{"compound": "IrGa2", "space_group": "P-62m", "system": "Sn substituting for Ga (12-fold site), 1 in 18", "method": "r²SCAN", "a-axis lattice constant [Å]": 7.042, "lattice constant c [Å]": 3.202, "mean distance between the dopant and its 12 nearest neighbours [Å]": 2.902, "relative variation of the volume per atom [%]": 3.059}
{"compound": "Cs2K2OsO4", "space_group": "C2/m, monoclinic", "system": "Sb_Os defect, 1 in every 4 substituted", "method": "r²SCAN", "a-axis lattice constant [Å]": 9.410, "b [Å]": 6.490, "lattice constant c [Å]": 6.815, "mean distance between the dopant and its 4 nearest neighbours [Å]": 2.009, "relative variation of the volume per atom [%]": 2.111}
{"compound": "Sc2Ge2Te5", "space_group": "R3m, rhombohedral", "system": "Sb_Te defect (site 4 of 5), 1 in every 20 substituted", "method": "r2SCAN+rVV10", "a-axis lattice constant [Å]": 4.088, "lattice constant c [Å]": 54.07, "mean distance between the dopant and its 3 nearest neighbours [Å]": 2.782, "relative variation of the volume per atom [%]": -0.106}
{"compound": "V2Ni9Ga", "space_group": "P4/mmm", "system": "Hg substituting for Ga, 1 in 4", "method": "GGA-PBEsol", "a-axis lattice constant [Å]": 3.525, "lattice constant c [Å]": 10.59, "mean distance between the dopant and its 12 nearest neighbours [Å]": 2.591, "relative variation of the volume per atom [%]": 1.247}
{"compound": "Sr2AgSn5", "space_group": "I4mm, tetragonal", "method": "r²SCAN", "a-axis lattice constant [Å]": 6.634, "lattice constant c [Å]": 10.84}
{"compound": "CuAl4", "space_group": "R-3m, rhombohedral", "method": "r²SCAN", "a-axis lattice constant [Å]": 2.799, "lattice constant c [Å]": 33.00, "volumetric mass density [g cm⁻³]": 3.814, "mean nearest-neighbour (NN) spacing [Å]": 2.669, "min. internuclear distance [Å]": 2.582}
{"compound": "BaMg2AgZn", "space_group": "I4mm, tetragonal", "method": "r²SCAN", "a-axis lattice constant [Å]": 4.596, "lattice constant c [Å]": 12.45, "volumetric mass density [g cm⁻³]": 4.537, "mean nearest-neighbour (NN) spacing [Å]": 2.972, "min. internuclear distance [Å]": 2.816}
{"compound": "Zr5Te4", "space_group": "I4/m", "system": "V substituting for Zr (12-fold site), 1 in 15", "method": "r²SCAN", "a-axis lattice constant [Å]": 10.76, "lattice constant c [Å]": 3.899, "mean distance between the dopant and its 12 nearest neighbours [Å]": 3.076, "relative variation of the volume per atom [%]": -1.411}
{"compound": "SnFBr", "space_group": "P21/m", "system": "O substituting for F, 1 in 12", "method": "r2SCAN+rVV10", "a-axis lattice constant [Å]": 6.283, "b [Å]": 4.368, "lattice constant c [Å]": 6.118, "mean distance between the dopant and its 5 nearest neighbours [Å]": 2.294, "relative variation of the volume per atom [%]": -0.565}
{"compound": "La2Pt3HgSn4", "space_group": "P-4m2", "method": "r²SCAN", "a-axis lattice constant [Å]": 4.634, "lattice constant c [Å]": 10.95, "volumetric mass density [g cm⁻³]": 10.87, "mean nearest-neighbour (NN) spacing [Å]": 2.829, "average nearest-neighbor distance around Hg (CN = 4) [Å]": 2.781}
{"compound": "ordered Cd0.875Zn0.125S", "space_group": "Amm2, orthorhombic", "system": "Se_S defect (site 1 of 6), 1 in every 16 substituted", "method": "r²SCAN", "a-axis lattice constant [Å]": 4.114, "b [Å]": 8.248, "lattice constant c [Å]": 23.36, "mean distance between the dopant and its 4 nearest neighbours [Å]": 2.626, "relative variation of the volume per atom [%]": 0.800}
{"compound": "Y3ScO", "space_group": "R-3m, rhombohedral", "system": "N_O defect, 1 in every 7 substituted", "method": "r²SCAN", "a-axis lattice constant [Å]": 6.903, "lattice constant c [Å]": 8.454, "mean distance between the dopant and its 6 nearest neighbours [Å]": 2.422, "relative variation of the volume per atom [%]": 0.309}
{"compound": "delta-Al3Ni2", "space_group": "P-3m1", "system": "Pt substituting for Ni, 1 in 12", "method": "r²SCAN", "a-axis lattice constant [Å]": 4.018, "lattice constant c [Å]": 4.904, "mean distance between the dopant and its 11 nearest neighbours [Å]": 2.598, "relative variation of the volume per atom [%]": 1.689}
{"compound": "Ca3SiO", "space_group": "Imma, orthorhombic", "system": "P_O defect, 1 in every 6 substituted", "method": "r²SCAN", "a-axis lattice constant [Å]": 6.785, "b [Å]": 9.618, "lattice constant c [Å]": 6.808, "mean distance between the dopant and its 6 nearest neighbours [Å]": 2.598, "relative variation of the volume per atom [%]": 7.121}
{"compound": "TiOBr", "space_group": "Pmmn, orthorhombic", "method": "r2SCAN+D3(BJ)", "a-axis lattice constant [Å]": 3.370, "b [Å]": 4.053, "lattice constant c [Å]": 7.888, "lab value": "a = 3.485 Å (short in-plane axis, on the paper's own axes)"}
{"compound": "B13C2", "space_group": "R-3m", "method": "r²SCAN", "a-axis lattice constant [Å]": 5.648, "lattice constant c [Å]": 12.09, "lab value": "a = 5.67, c = 12.19 Å (rhombohedral, hexagonal axes)"}
{"compound": "clinopyroxene MgGeO3", "space_group": "C2/c, monoclinic", "method": "HSE", "a-axis lattice constant [Å]": 9.624, "b [Å]": 8.958, "lattice constant c [Å]": 5.167, "lab value": "a = 9.604, b = 8.937, c = 5.16 Å (298 K, X-ray powder diffraction, on the paper's own axes)"}
{"compound": "AgInTiS3", "system": "(010) film, about 8 Å thick (on the ordered crystal's own axes)", "method": "GGA-PBEsol", "a-axis lattice constant [Å]": 3.444, "b [Å]": 9.592, "mean nearest-neighbour (NN) spacing [Å]": 2.415, "vertical height h between the lowest and highest atoms [Å]": 5.290}
{"compound": "LuAg4", "space_group": "I4/m", "method": "r²SCAN", "a-axis lattice constant [Å]": 6.696, "lattice constant c [Å]": 4.151, "volumetric mass density [g cm⁻³]": 10.82, "mean nearest-neighbour (NN) spacing [Å]": 2.941, "min. internuclear distance [Å]": 2.932, "lab value": "a = 6.67, c = 4.158 Å (MoNi4 type (D1a), powder)"}
{"compound": "MgLaNi2As2", "space_group": "C2/m, monoclinic", "method": "r²SCAN", "a-axis lattice constant [Å]": 7.149, "b [Å]": 4.127, "lattice constant c [Å]": 7.044}
{"compound": "Sr2CuPAs", "space_group": "Cmc21, orthorhombic", "method": "r²SCAN", "a-axis lattice constant [Å]": 4.048, "b [Å]": 16.97, "lattice constant c [Å]": 7.687, "volumetric mass density [g cm⁻³]": 4.336, "mean nearest-neighbour (NN) spacing [Å]": 2.612, "average nearest-neighbor distance around Cu (CN = 3) [Å]": 2.312}
{"compound": "Nb2Cu3Si", "space_group": "P63/mmc, hexagonal", "method": "r²SCAN", "a-axis lattice constant [Å]": 4.887, "lattice constant c [Å]": 7.847}
{"compound": "HfTi4C2N3", "space_group": "C2/m, monoclinic", "method": "r²SCAN", "a-axis lattice constant [Å]": 9.709, "b [Å]": 4.333, "lattice constant c [Å]": 6.857, "volumetric mass density [g cm⁻³]": 7.073, "mean nearest-neighbour (NN) spacing [Å]": 2.134, "lattice parameter β (conventional cell) [degrees]": 134.8}
{"compound": "GeSi4C4Sn", "space_group": "I-4, tetragonal", "system": "Pb_Ge defect, 1 in every 4 substituted", "method": "r²SCAN", "a-axis lattice constant [Å]": 7.469, "lattice constant c [Å]": 4.792, "mean distance between the dopant and its 4 nearest neighbours [Å]": 2.429, "relative variation of the volume per atom [%]": 1.858}